{"compound": "monoclinic ZrO2", "space_group": "P21/c", "method": "hybrid DFT (HSE06)", "computed largest energy gap near the Fermi level [eV]": 5.296, "computed HOMO-LUMO gap [eV]": 5.296, "experiment": "band gap 5.5 eV"}
{"compound": "CsRbIn2O2", "space_group": "Cm", "system": "neutral H interstitial, 36-atom cell", "method": "hybrid DFT (HSE06)", "computed largest energy gap near the Fermi level [eV]": 0.860, "computed HOMO-LUMO gap [eV]": 0.860, "total magnetization of the cell [μ_B]": 1, "maximum local spin moment [μ_B]": 0.103}
{"compound": "ordered CdS0.5Se0.5", "space_group": "Pm", "system": "neutral lithium in an interstitial position, 24-site supercell", "method": "hybrid DFT (HSE06)", "computed largest energy gap near the Fermi level [eV]": 1.575, "computed HOMO-LUMO gap [eV]": 0.000}
{"compound": "Ruddlesden–Popper Sr3Ti2O7", "method": "WC", "computed largest energy gap near the Fermi level [eV]": 1.868, "computed HOMO-LUMO gap [eV]": 1.868, "experiment": "band gap 3.2 eV (layered perovskite)"}
{"compound": "hexagonal LaPO4", "system": "silicon atom occupying a phosphorus lattice site, sublattice concentration 1/6", "method": "DD-r2SCANH", "computed largest energy gap near the Fermi level [eV]": 6.221, "computed HOMO-LUMO gap [eV]": 2.442, "total magnetization of the cell [μ_B]": 1, "maximum local spin moment [μ_B]": 0.239, "experiment": "undoped LaPO4 (P21/c): optical gap 8.0 eV (host exciton creation energy near 10 K)"}
{"compound": "Cd2HgS3", "space_group": "Cm", "method": "M11", "computed largest energy gap near the Fermi level [eV]": 6.362, "computed HOMO-LUMO gap [eV]": 6.362}
{"compound": "Cd2HgZnS4", "space_group": "Pm", "method": "DFT-PBEsol", "computed largest energy gap near the Fermi level [eV]": 0.726, "computed HOMO-LUMO gap [eV]": 0.726}
{"compound": "CdZn6Se3Te4", "space_group": "R3m", "system": "neutral tellurium-on-selenium antisite defect (site 1 of 3), 42-site supercell", "method": "hybrid DFT (HSE06)", "computed largest energy gap near the Fermi level [eV]": 1.097, "computed HOMO-LUMO gap [eV]": 1.097}
{"compound": "MgCd5Te6", "space_group": "P-4m2", "method": "hybrid DFT (HSE06)", "computed largest energy gap near the Fermi level [eV]": 1.745, "computed HOMO-LUMO gap [eV]": 1.745}
{"compound": "ordered Sc0.2Al0.8N", "space_group": "Cm", "system": "carbon atom occupying a nitrogen lattice site (site 4 of 5), sublattice concentration 1/15", "method": "DFT-PBEsol", "computed largest energy gap near the Fermi level [eV]": 1.577, "computed HOMO-LUMO gap [eV]": 0.721, "experiment": "Sc0.2Al0.8N (wurtzite, P63mc): band gap 5.4 eV (film, optical absorption)"}
{"compound": "MgHg2Zn5S8", "space_group": "P3m1", "system": "Al substituting for Zn (site 4 of 5), 1 in 15", "method": "hybrid DFT (HSE06)", "remark": "doubtful: the k-mesh, or the interpolation on it, may be too coarse", "computed largest energy gap near the Fermi level [eV]": 1.243}
{"compound": "NbS2H", "system": "2D sheet", "method": "DFT-PBEsol", "computed largest energy gap near the Fermi level [eV]": 2.394, "computed HOMO-LUMO gap [eV]": 2.394}
{"compound": "Cu10In5B5As2S18", "space_group": "P1", "system": "far pair", "method": "OFR2", "computed largest energy gap near the Fermi level [eV]": 1.072, "computed HOMO-LUMO gap [eV]": 0.000}
{"compound": "Al6P3AsSb2", "space_group": "P3m1", "system": "Ge substituting for Al (site 4 of 6), 1 in 18", "method": "PBE0", "computed largest energy gap near the Fermi level [eV]": 0.492, "maximum local spin moment [μ_B]": 0.092}
{"compound": "In3AlP2Sb2", "space_group": "Amm2", "system": "sulfur atom occupying a phosphorus lattice site, doped with 12.5% sulfur", "method": "hybrid DFT (HSE06)", "computed largest energy gap near the Fermi level [eV]": 0.358, "computed HOMO-LUMO gap [eV]": 0.000}
{"compound": "In4AlPSb4", "space_group": "Cm", "system": "neutral aluminum-on-indium antisite defect (site 4 of 4), 30-site supercell", "method": "MN12-SX", "computed largest energy gap near the Fermi level [eV]": 0.359, "computed HOMO-LUMO gap [eV]": 0.359}
{"compound": "Cu2HfSSe2", "space_group": "P-1", "system": "neutral missing sulfur atom, 24-site supercell", "method": "DD-r2SCANH+SOC", "computed largest energy gap near the Fermi level [eV]": 1.039, "computed HOMO-LUMO gap [eV]": 1.039}
{"compound": "Pb7S3Se4", "space_group": "C2/m", "system": "neutral selenium-on-sulfur antisite defect (site 2 of 2), 42-site supercell", "method": "hybrid DFT (HSE06)", "computed largest energy gap near the Fermi level [eV]": 0.772, "computed HOMO-LUMO gap [eV]": 0.772}
{"compound": "In2Ga4As3Sb3", "space_group": "P31m", "method": "hybrid DFT (HSE06)", "computed largest energy gap near the Fermi level [eV]": 0.290, "computed HOMO-LUMO gap [eV]": 0.290}
{"compound": "ordered Si0.5Ge0.5", "space_group": "Cm", "system": "aluminum atom occupying a silicon lattice site (next to 3 Ge and 1 Si), sublattice concentration 1/18", "method": "mBJ", "computed largest energy gap near the Fermi level [eV]": 0.978, "computed HOMO-LUMO gap [eV]": 0.000, "experiment": "Si0.5Ge0.5 (alloy, amorphous): optical gap 1.45 eV (film, hydrogenated a-Si,Ge:H, about 50 at.% Ge, glow discharge, Tauc plot)"}
{"compound": "MgCd2HgTe4", "space_group": "I-42m", "method": "M06", "computed largest energy gap near the Fermi level [eV]": 2.146, "computed HOMO-LUMO gap [eV]": 2.146}
{"compound": "Ba2AuInO4", "space_group": "P4/mmm", "system": "neutral indium-on-gold antisite defect, 32-site supercell", "method": "DFT (LDA)", "computed largest energy gap near the Fermi level [eV]": 0.261, "computed HOMO-LUMO gap [eV]": 0.243}
{"compound": "La2HfZrO7", "space_group": "Imma", "method": "hybrid DFT (HSE06)", "computed largest energy gap near the Fermi level [eV]": 5.721, "computed HOMO-LUMO gap [eV]": 5.721}
{"compound": "In2SnS5", "space_group": "P1", "system": "Al substituting for In (site 1 of 2), 1 in 8", "method": "hybrid DFT (HSE06)", "computed largest energy gap near the Fermi level [eV]": 2.562, "computed HOMO-LUMO gap [eV]": 2.562}